Calculated properties

compound; space group; functional; cell volume per atom [Å³/atom]; lab value
Fe2BiKO5; Cmc2_1; r²SCAN+rVV10; 14; -
AuCsCl2; P4/mmm; r²SCAN+rVV10; 37; -
NiZrP; P6_3/mmc; DFT (r2SCAN); 15; -
NbKB2O6; Pmn2_1; hybrid DFT (HSE06); 14; -
Mn3C; Pnma; DFT (r2SCAN); 11; -
double perovskite ReSr2LiO6; I4/m; DFT (PBE); 13; -
SnMgCu2S4; P-42m; hybrid DFT (HSE06); 21; -
IrScSi; Pnma; DFT (PBE); 16; -
fergusonite NbYbO4; -; DFT (r2SCAN); 12; -
SnPtS; Pca2_1; DFT (PBE); 20; -
KCuZnS2; I-4m2; DFT (r2SCAN); 20; -
Cr2V2Si3B2; Cmmm; DFT (PBE); 11; -
CaRbSb; P4/nmm; DFT (PBE); 42; -
ZnCuNaF6; R-3; DFT (r2SCAN); 12; -
BiBaKCl6; Pc; r²SCAN+rVV10; 32; -
Zn2Mn2LiP3; Cm; r²SCAN+rVV10; 17; -
SnB6O4N4; P1; DFT (r2SCAN); 11; -
BiNiLa2; Pnma; r²SCAN+rVV10; 29; -
PbOs2O6; R32; DFT (r2SCAN); 13; -
RbScF4; P21/m; r²SCAN+rVV10; 16; -
CrO; P2/c; r²SCAN+U; 12; -
WZrC2; Pnma; DFT (r2SCAN); 12; -
Ga2SrSe4; I422; r²SCAN+rVV10; 26; -
Cs3HSe2O8; C2/m; r²SCAN+rVV10; 19; Cs3HSe2O8 (P21/m): volume = 18.88 Å³/atom (diffraction)